Simulation summary

1. wurtzite gallium arsenide: GFN1-xTB (tight binding) elastic stiffness coefficient c44 23.07 GPa, Hill-averaged Poisson ratio 0.273, Vickers hardness (empirical model) 4.415 GPa, polycrystalline longitudinal sound velocity 4.331 km/s, transverse wave speed c_T in a polycrystalline solid 2.421 km/s, Debye temperature from elastic constants 277.9 K [experiment: GaAs (F-43m): Vickers hardness = 6.8 GPa (load 0.5 N, 295 K), longitudinal speed of sound = 5.24 km/s, transverse speed of sound = 3.35 km/s (single crystal, 300 K, piezoelectrically active shear mode); GaAs (sphalerite, F-43m): Poisson's ratio = 0.29; GaAs (zincblende, F-43m): Debye temperature = 340 K]
2. TaNbCo6 (space group P4/mmm, #123), uniaxial strain ε = +4.5% along [001]: PBE N(E) within ~0.2 eV of E_F 1.036 states/eV per atom
3. Sb2O5 (space group P21/c), at 10 GPa: HSE06@PBE calculated smallest direct gap 2.338 eV
4. Cr4OS3Cl4 (space group Pmm2): rev-vdW-DF2 formation enthalpy -1.08 eV atom⁻¹
5. Ba2OBr2 (space group Cmmm): MACE-MPA-0+D3(BJ) (machine-learned potential) volume 30.7 Å3/atom
6. EuSrO2 (space group P4/mmm, #123): HSE06 maximum spin magnetic moment on a single atom 6.778 μ_B
7. Au2S (space group Pn-3m), at 6 GPa: AM05 volume 22.6 Å3/atom [experiment: Au2S (Pn-3m) at ambient pressure: volume = 21.09 Å³/atom (diffraction)]
8. Sr2ZrHfO6 (space group P4/mcc, #124): PBEsol D_calc 6.609 g cm⁻³, nearest-neighbor distance averaged over all atoms 2.174 Å, lattice parameter along the a axis 5.726 Å, unit cell dimension c 8.290 Å
9. InGaAsSb (space group Pmm2, #25): PBEsol volume 28.4 Å3/atom
10. InGa3Sb4 (space group P-4m2, #115): PET-MAD-S 1.6 (machine-learned potential) lowest ω_opt(Γ) (< 0 if imaginary) 43.84 cm-1
11. LaAs (lanthanum arsenide) (space group P63/mmc, #194), initial structure: wurtzite: PBE volume 36.2 Å3/atom [experiment: LaAs (Fm-3m): volume = 29.09 Å³/atom (diffraction)]
12. Ag2GaAlO4 (space group C2/m, #12): PBE+D3(BJ) m_h* (harmonic average over directions) 1.153 mₑ